First-principles data

Calculations on VSnS4 [P3m1] (-1.5% biaxial strain in the (0001) plane) with PBE+D3(BJ) yield a volume of 19.4 Å³/atom.
Calculations on Tl2N2O3S3 [Pm] with DFT-PBEsol yield a theoretical smallest direct gap of 0.989 eV.
When unstrained Fe3Ga (Pm-3m) is measured, the volume is 12.45 Å³/atom (diffraction). With PET-OMat-S (machine-learned potential), we obtain for L12 Fe3Ga [Pm-3m, No. 221] (uniaxial strain ε = -2.4% along [001]) a volume of 12.2 Å³/atom.
As measured, C (diamond, Fd-3m) has a smallest direct gap of 7.12 eV (single crystal, 133 K, reflectance). Calculations on 4H-C with GW (G₀W₀@PBE) yield a theoretical smallest direct gap of 7.005 eV.
Calculations on AuAlOSe [P4/nmm, No. 129] with MACE-MPA-0 (machine-learned potential) (remark: without LO-TO splitting) yield a top optical phonon of 494 cm-1.
Calculations on AgCu3Ni2Sn2 [Pm, No. 6] with DFT-PBEsol yield a shortest distance from Ni to its first shell of neighbours of 2.601 Å and a longest distance from Ni to its first shell of neighbours of 2.924 Å.
In experiments on CoSi (phase not stated), the Debye temperature is 625 K (from elastic constants, calculated from measured elastic constants). With MACE-MPA-0 (machine-learned potential), we obtain for B2 CoSi a longitudinal speed of sound in a polycrystal of 7.092 km/s, a transverse speed of sound in a polycrystal of 3.043 km/s and an elastic Debye temperature of 468.9 K.
Calculations on MgCdNF [P3m1, No. 156] with PBE+D3(BJ) yield a volume of 15.3 Å³/atom.
With DFT-PBE, we obtain for AuS [Fm-3m, No. 225] a volume of 18.2 Å³/atom.
As measured, Fe0.6Ni0.4 (alloy, Fm-3m) has an ordered moment of 2.44 μB (polycrystal, for Fe, 298 K, disordered, neutron scattering). Calculations on Fe3Ni2 [Immm] with PW91 yield a density of states within about 0.2 eV of the Fermi level of 0.865 states/eV per atom, a spin polarisation near the Fermi level of -51.71 % and a largest spin moment on one atom of 2.668 μB.
Calculations on Na3BN2 [P21/c, No. 14] ((100)-plane biaxial strain: +1.6%) with DFT-PBEsol yield a mean electron mass of 0.45 m_e.
In the lab, unstrained TiO2 (P42/mnm) shows a volume of 10.39 Å³/atom (300 K, diffraction). Calculations on TiO2 [P6222, No. 180] ((10-10)-plane biaxial strain: -1%) with optB88-vdW yield a volume of 19.8 Å³/atom.
Calculations on CoNi4Si10 [R-3m, No. 166] (uniaxial strain ε = -2.25% along [0001]) with DFT-r2SCAN yield a lattice constant a of 3.806 Å, a lattice constant c of 45.35 Å, a density of 5.031 g/cm³, a mean distance to the nearest neighbour of 2.279 Å, a shortest distance from Ni to its first shell of neighbours of 2.272 Å and a longest distance from Ni to its first shell of neighbours of 2.338 Å.
Calculations on HfNb2CN2 [P3m1] (-1.5% biaxial strain in the (0001) plane) with DFT-PBE yield a density of states within about 0.2 eV of the Fermi level of 0.401 states/eV per atom.
Calculations on ordered Si0.5Ge0.25Sn0.25 [P3m1, No. 156] (uniaxial strain ε = -0.8% along [11-20]) with DFT (LDA) yield a density of states within about 0.2 eV of the Fermi level of 0.073 states/eV per atom.
Experimentally, MgGeO3 (R-3) has a highest zone-centre phonon of 722 cm⁻¹ (powder, Raman and infrared spectroscopy). With MACE-MPA-0+D3(BJ) (machine-learned potential), we obtain for MgGeO3 [P4mm] (remark: without LO-TO splitting) a top optical phonon of 729 cm-1.